Simulation summary

Q: What does PET-OMat-S+D3(BJ) (machine-learned potential) give for trigonal Mo₂SSe₃ in No. 164 (ordered, space group P3̄m1, 20% unlike pairs)?
A: The E − E(P3m1 ordering) is -0.274 meV per atom.

Task: estimate the r2SCAN meta-GGA result for monoclinic YScAlInN₄ in No. 8 (uniaxial strain ε = +1.2% along [001]).
Answer: maximum distance from Al to its first-shell neighbors 2.148 angstrom and average transverse strain -0.261 %

Task: estimate the WC result for trigonal In₃NPAs in No. 156.
Answer: DOS near E_F (about ±0.2 eV) 0.123 states/eV per atom

Q: What does GGA-PBE give for hexagonal SnGe in No. 186?
A: The transverse wave speed c_T in a polycrystalline solid is 2.321 km/s and the Debye temperature from elastic wave velocities is 247.2 K.

Q: What does rVV10 give for trigonal GeIn₂Sb₂Te₇ in No. 156?
A: The lowest zone-center optical phonon frequency (negative if imaginary) is -32.66 1/cm.

Q: What does GGA-PBEsol give for orthorhombic InBi in No. 71 (under uniaxial strain of +1% in the [100] direction, other dimensions fixed)?
A: The DOS near E_F (about ±0.2 eV) is 0.444 states/eV per atom, the average v_F is 11.40 10⁵ m/s and the σ (uniaxial, tension positive) is 1.042 GPa.

Task: estimate the HSE06 hybrid DFT result for tetragonal Ba₂TiRuO₆ in No. 123 ((100) biaxial strain, ε = +1%) (remark: doubtful).
Answer: magnetic moment per atom 0.0 μB per atom

Q: What does GGA-PBEsol give for orthorhombic TiSiO₄ in No. 65 ((010) biaxial strain, ε = -1.5%) (remark: doubtful)?
A: The mean electronic dielectric constant ε_∞ is 5.704.

Q: What does HSE06@PBE give for trigonal YGa₄BN₆ in No. 156?
A: The calculated bandgap energy is 2.8 eV.

Task: estimate the DFT-LDA result for rhombohedral Sb₂Se₂Te in No. 166 ((0001) biaxial strain, ε = +1%).
Answer: V/N 27 Å3/atom
Experiment gives unstrained Sb2Se2Te (R3m) a volume of 28.79 Å³/atom (diffraction).

Task: estimate the GGA-PBEsol result for MoCrBi4 in C2.
Answer: formation enthalpy 0.4 eV atom⁻¹

Q: What does SevenNet-l3i5 (machine-learned potential) give for trigonal MnPt₂Pd₉ in No. 164?
A: The K_0 is 173 GPa.

Q: What does PBE0@PBE give for InPO4 in Pnma (+2.4% uniaxial strain along [010])?
A: The calculated bandgap energy is 5.5 eV.
Experiment gives unstrained InPO4 (orthorhombic, Cmcm) a band gap of 4.5 eV.

Task: estimate the SCAN result for a sheet of NbOBrI (-1.5% biaxial strain in its plane).
Answer: E_vac − E_CBM 4.5 eV

Q: What does GGA-PBEsol give for orthorhombic TiMo₃N₂ in No. 44?
A: The DOS near E_F (about ±0.2 eV) is 0.399 states/eV per atom.

Q: What does MACE-MPA-0+D3(BJ) (machine-learned potential) give for rhombohedral CdInAlO₄ in No. 160 ((112̄0) biaxial strain, ε = -1.6%)?
A: The strain energy is 4.675 meV per atom and the half-trace of the in-plane stress tensor (compression negative) is -3.734 GPa.